Simulation summary

compound, symmetry, system, measured, functional, remark, result
hexagonal zinc monosulfide, -, -, volume = 19.81 Å³/atom (diffraction), r2SCAN, -, volume 19.6 Å³ per atom
rhombohedral MoBr6 (molybdenum bromide), R-3, at 8 GPa, -, LDA, without LO-TO splitting, highest zone-center phonon frequency 266 cm⁻¹
tetragonal Cu1 N2 P1, I-42d, +0.8% [001] uniaxial strain, -, AM05, -, volume 9.6 Å³ per atom
cubic Mn-Co-Ga compound Mn2CoGa, F-43m, biaxially strained by +2.4% in the (111) plane, -, HSE06, doubtful, "energy relative to the unstrained cell 9.110 meV/atom; mean in-plane stress, positive in tension 3.937 GPa"
monoclinic Al1 As2 Ga1 Sb4, Cm, -, -, SevenNet-0 (machine-learned potential), without LO-TO splitting, highest zone-center phonon frequency 204 cm⁻¹
monoclinic Br1 Cl1 H2 K4, P2/m, -, -, PET-OMat-S (machine-learned potential), -, bulk modulus 13 GPa
tetragonal C1 Hf1 N1 Zr1, I4_1md, -, -, PET-MAD-S 1.6 (machine-learned potential), -, bulk modulus 208 GPa
rhombohedral Al2 As5 B2 In1, R3m, -, -, HSE06, -, theoretical band gap 0.15 eV
ZrCuAl5, P4/mmm, -, -, HISS, -, theoretical band gap 0.00 eV
cubic Zr3TaC (zirconium tantalum carbide), Pm-3m, -, -, HSE06, -, volume 18.7 Å³ per atom
MgCdHgZnS4, Pm, -, -, HSE06, -, volume 23.4 Å³ per atom
Mg4CdZnS6, P2/m, -, -, PET-MAD-S 1.6 (machine-learned potential), -, volume 17.9 Å³ per atom